Calculated properties

Formula & Symmetry & System & Functional & Remark & Result & measured \\
\hline
wurtzite SiGe & - & - & PBE & - & computed E_gap 0.54 eV & Si0.5Ge0.5 (alloy, amorphous): optical gap = 1.43 eV (film, hydrogenated a-Si,Ge:H, about 50 at.% Ge, magnetron sputtered, Tauc plot) \\
SnSSe & No. 156 & (0001) in-plane biaxial strain of +1.2% & r2SCAN+D3(BJ) & - & volume per atom 24.9 Å^3/atom & - \\
gamma-CuI & F-43m & - & PBEsol & - & computed E_gap 1.19 eV & band gap = 3.1 eV (approximate value) \\
Au3Ag2Sn & No. 12 & (001) in-plane biaxial strain of -2.4% & PBEsol & - & lattice parameter a 8.778 Å; b-axis length 4.756 Å; lattice constant c 5.789 Å; density 14.68 g/cm³; average distance from each atom to its closest neighbor 2.782 Å; d_min(Au–first shell) 2.778 Å & - \\
Ge2SSe & No. 31 & (010) in-plane biaxial strain of -1.5% & GLLB-SC & - & CBM effective mass 0.31 m_0 & - \\
SnSiO4 & No. 3 & (100) in-plane biaxial strain of +1.6% & HSE06 & - & computed E_gap 3.99 eV & - \\
In2PO5 & No. 2 & (001) in-plane biaxial strain of -1% & PBEsol & doubtful & directionally averaged hole effective mass (harmonic mean) 2.241 m_0 & - \\
AuTlSe2 & I-4m2 & +1% biaxial strain in the (001) plane & r²SCAN & - & perpendicular strain ε⊥ along the (001) normal -1.363 % & - \\
BaSrTi2O6 & Pmm2 & - & PBEsol & - & ΔEf -3.25 eV atom⁻¹ & - \\
B1 ScN & - & - & rSCAN & - & volume per atom 11.3 Å^3/atom & volume = 11.39 Å³/atom (diffraction) \\
SnGe2O6 & No. 15 & - & r²SCAN & without LO-TO splitting & highest phonon wavenumber at q = 0 (without LO–TO splitting) 984 1/cm & - \\
SbCl3 & No. 148 & P = 1 GPa & rev-vdW-DF2 & - & directionally averaged hole effective mass (harmonic mean) 2.041 m_0 & - \\